Computed values

[r2SCAN+SOC] rhombohedral CoNi [R-3m]: total magnetic moment per atom = 1.23 μB per atom; vs experiment: CoNi (alloy, Fm-3m): saturation moment per atom 1.235 μB (magnetic induction)
[r2SCAN] cubic Cr2AuSe4 [Fd-3m], tetrahedral magnetic structure: total magnetic moment per atom = 0.00 μB per atom
[HISS] tetragonal Co5Al4Ge [P4/mmm]: total magnetic moment per atom = 0.37 μB per atom
[r2SCAN] trigonal MgCuZn4O6 [P3]: total magnetic moment per atom = 0.08 μB per atom
[PBEsol] trigonal Ba3MnBi2O9 [P-3m1]: total magnetic moment per atom = 0.21 μB per atom
[PBEsol] monoclinic Ag4Au5Mn [P2/m] (remark: not the ground state): total magnetic moment per atom = 0.41 μB per atom
[HSE06] HMnOBr [Cmc21]: total magnetic moment per atom = 0.00 μB per atom
[TASK] tetragonal Ti2TaNbNi2Al10 [I4/mmm]: total magnetic moment per atom = 0.27 μB per atom